Q: What does HSE06@PBE give for LiAlSiGeO6 (C2)?
A: The computed bandgap energy is 5.93 eV.

Q: What does DFT (r2SCAN) give for ordered Hf0.25Ti0.75N (Pm-3m, #221)?
A: The computed bandgap energy is 0.00 eV.

Task: estimate the DFT (PBEsol) result for the (0001) surface of WCoAl (P3112) (8.5 Å film).
Answer: computed bandgap energy 0.00 eV

Q: What does WC give for Al3BP4 (P-43m, #215)?
A: The computed bandgap energy is 0.99 eV.

Task: estimate the DFT (r2SCAN) result for the (11-20) surface of TaTiSi2 (R-3m, #166) (5.4 Å film).
Answer: computed bandgap energy 0.00 eV

Task: estimate the HSE03 result for ordered Sn0.25Ge0.75Se (Pm-3m, #221).
Answer: computed bandgap energy 0.00 eV

Q: What does DFT (r2SCAN) give for a (010)-oriented film of InI (about 12 Å thick)?
A: The computed bandgap energy is 1.54 eV.

Task: estimate the revPBE result for the (110) surface of ordered Sc0.5In0.5N (P4/mmm, #123) (9.1 Å film).
Answer: computed bandgap energy 0.15 eV

Task: estimate the hybrid DFT (HSE06) result for the (10-10) surface of wurtzite MgO (P63mc) (11.4 Å film).
Answer: computed bandgap energy 4.35 eV
Experimentally, bulk MgO (rock salt, Fm-3m) has a band gap of 7.83 eV.

Task: estimate the DFT (r2SCAN) result for the (11-20) surface of ordered Ga0.4Al0.6As (Cm, #8) (6.0 Å film).
Answer: computed bandgap energy 0.61 eV

Task: estimate the hybrid DFT (HSE06) result for PbGeTi2O6 (I4mm, #107) (remark: doubtful: the step to a band edge, which was taken from another method's bands, may not hold here).
Answer: computed bandgap energy 3.00 eV

Task: estimate the GLLB-SC result for Zn3Be2Se2Te3 (Cm, #8).
Answer: computed bandgap energy 1.42 eV

Task: estimate the PBEsol0 result for Sn3Zr3N8 (R-3m, #166).
Answer: computed bandgap energy 1.78 eV

Q: What does hybrid DFT (HSE06) give for a (100)-oriented film of AuRbS (about 10 Å thick)?
A: The computed bandgap energy is 2.91 eV.

Q: What does GW (G₀W₀@PBE) give for Ge4Se3S (Pm)?
A: The computed bandgap energy is 1.04 eV.
Experiment gives GeS0.25Se0.75 (alloy, Pnma) a band gap of 1.27 eV (nanostructure, diffuse reflectance).

Q: What does HSE06@PBE give for ordered BiOCl0.5Br0.5 (P2_1/m, #11)?
A: The computed bandgap energy is 3.25 eV.

Task: estimate the DFT-LDA result for the (10-10) surface of TaYC2 (R-3m, #166) (4.7 Å film).
Answer: computed bandgap energy 0.00 eV

Q: What does DFT (PBEsol) give for the (11-20) surface of alpha-GaLiO2 (R-3m, #166) (8.7 Å film)?
A: The computed bandgap energy is 2.63 eV.
In experiments on GaLiO2 (Pna21), the optical gap is 5.6 eV (at an unstated temperature, on a sample made by ion exchange).

Q: What does DFT (PBE) give for the (10-10) surface of AlCo (R-3m, #166) (4.6 Å film)?
A: The computed bandgap energy is 0.00 eV.
In the lab, bulk AlCo (Pm-3m) shows a band gap of 0 eV (metallic, no gap).

Task: estimate the DFT-LDA result for the (11-20) surface of Pb3C2Ge (P3m1, #156) (4.0 Å film).
Answer: computed bandgap energy 0.48 eV

Task: estimate the DFT (r2SCAN) result for the (001) surface of ordered Hf0.5Ti0.5O2 (P2/c, #13) (5.1 Å film).
Answer: computed bandgap energy 3.33 eV
Measurements on Hf0.5Ti0.5O2 (orthorhombic, Pbcn) find an optical gap of 3.42 eV (film, annealed, indirect allowed transition, XPS Hf:Ti 0.38:0.62, optical absorption).

Q: What does DFT (PBE) give for the (010) surface of PtGe2 (Pnnm) (9.3 Å film)?
A: The computed bandgap energy is 0.00 eV.
Experimentally, bulk PtGe2 (Pnnm) has a band gap of 0 eV (metallic, no gap).

Task: estimate the DFT (PBEsol) result for the (110) surface of Ni2CoFeB2 (Fmm2, #42) (7.2 Å film).
Answer: computed bandgap energy 0.00 eV

Task: estimate the PBE+D3(BJ) result for La2OS2 (P2_1/c, #14).
Answer: computed bandgap energy 2.27 eV